Computed values

Mn2Co4GaSi in R-3m, neutral Mn-on-Si antisite, 32-atom cell
functional: PBEsol
average DOS within approximately ±0.4 eV of the Fermi level: 0.497 states/eV per atom
spin polarization around the Fermi energy: 76.26 %
net magnetic moment of the simulation cell (spin only): 39 μB
largest local magnetic moment (spin contribution): 2.712 μB

β-TaNO in P2$_{1}$/c
functional: PBE
minimum interatomic distance: 2.026 Å

Co2HfSi2 in I4/mmm, (100) surface, 7.4 Å film
functional: LDA
average DOS within approximately ±0.2 eV of the Fermi level: 0.988 states/eV per atom

(10$\bar{1}$0)-oriented Hf$_{2}$ZrCN$_{2}$ surface in P$\bar{3}$m1, 5.6-Å-thick slab
functional: optB88-vdW
calculated band gap: 0.00 eV

Zr$_{2}$CN in P$\bar{3}$m1, neutral zirconium-site vacancy (next to 6 C), supercell size: 36 atoms, reference: pure elements
functional: LDA
remark: doubtful: it includes the strain energy of another functional's geometry
formation enthalpy: 9.32 eV

Br1 Cs1 I2 Tl1 in P4/mmm, #123
functional: MACE-MPA-0 (machine-learned potential)
G$_{H}$: 4.64 GPa
polycrystalline Young's modulus (Hill): 12.68 GPa
Γ-point frequency of the computational cell's topmost phonon branch: 110.4 cm^-1
Poisson's ratio (Voigt–Reuss–Hill average): 0.367
speed of sound (longitudinal, polycrystalline): 2.166 km/s
isotropic aggregate V$_{S}$: 0.992 km/s

beta-GaSe in P6$_{3}$/mmc, ultrathin sheet, number of layers: 3
functional: LDA
E$_{vac}$ − E$_{CBM}$: 4.04 eV
measured: GaSe (phase not stated): electron affinity 3.35 eV

TiGe in P63/mmc, (0001) surface, 7.6 Å film
functional: PBE
ionisation energy: 4.59 eV

Y$_{2}$GeSiO$_{7}$ in Cm, nitrogen atom occupying an oxygen lattice site (site 5 of 5), 1 out of 21
functional: LDA
net magnetic moment of the simulation cell (spin only): 1 μB
largest local magnetic moment (spin contribution): 0.861 μB

NiAs-type MgTe in P63/mmc, (10-10) surface, 14.7 Å film
functional: PBE
surface energy σ: 0.40 J/m²

KAuS in Cmcm, neutral native gold interstitial, supercell size: 24 atoms, reference: pure elements
functional: PBEsol
formation enthalpy: 2.37 eV

TaNbW$_{12}$ in Cmmm
functional: r2SCAN
average DOS within approximately ±0.4 eV of the Fermi level: 0.376 states/eV per atom

InGaSSe in R3m
functional: PBE+D3(BJ)
remark: without LO-TO splitting
highest optical phonon frequency at Γ: 294 cm^-1

fcc Pt
functional: LAK
calculated band gap: 0.00 eV
measured: band gap 0 eV (a metal, no gap)

(001)-oriented ZrSi$_{2}$ surface in Fddd, 11.2-Å-thick slab
functional: PBE
average DOS within approximately ±0.2 eV of the Fermi level: 0.459 states/eV per atom

SnPbGeSiO$_{8}$ in P2
functional: SevenNet-l3i5 (machine-learned potential)
V/N: 10.9 Å³ per atom

Mo4S7Se in P3m1, neutral Mo vacancy (site 3 of 4), 48-atom cell, from the pure elements
functional: PBE+D3(BJ)
formation enthalpy: 5.77 eV

SiGe in P3m1, antimony atom occupying a germanium lattice site (next to 4 Si), 1 out of 16
functional: PET-MAD-S 1.6 (machine-learned potential)
energy of substitution: 0.73 eV

NaInF$_{4}$ in R$\bar{3}$m, calcium atom occupying an indium lattice site, 1 out of 4
functional: PBEsol
unit-cell edge length a: 3.825 Å
c lattice constant: 18.35 Å
mean distance between the dopant and its 8 nearest neighbours: 2.321 Å
volume change per atom: 0.895 %

TiSSe in R3m, ultrathin sheet, number of layers: 5
functional: LDA
remark: doubtful
ionisation energy: 5.99 eV

ZnCdHfGeO6 in R3
functional: PBE
crystal density: 7.657 g/cm^3
average distance from each atom to its closest neighbor: 1.985 Å
unit-cell edge length a: 5.343 Å
c lattice constant: 13.81 Å
average distance d$_{avg}$ from Zn to the 3 nearest atoms: 2.064 Å
average distance d$_{avg}$ from Cd to the 3 nearest atoms: 2.192 Å

Sb, (11$\bar{2}$0) thin film, ≈9 Å thick, Sb → Sn substitution at the outermost Sb sites
functional: PBE
average distance from each atom to its closest neighbor: 2.945 Å
thickness d from the bottommost to the topmost atom: 6.446 Å
distance from a substituted site to the nearest host atom in the film: 2.945 Å

Cs$_{2}$PbGeBr$_{6}$ in I4/m
functional: PBE
crystal density: 4.389 g/cm^3
average distance from each atom to its closest neighbor: 3.033 Å
unit-cell edge length a: 8.149 Å
c lattice constant: 11.68 Å
average distance d$_{avg}$ from Pb to the 6 nearest atoms: 3.019 Å
average distance d$_{avg}$ from Ge to the 6 nearest atoms: 2.812 Å

Au$_{4}$PbSiP$_{4}$ in Amm2
functional: PET-MAD-S 1.6 (machine-learned potential)
enthalpy of formation: -0.02 eV/atom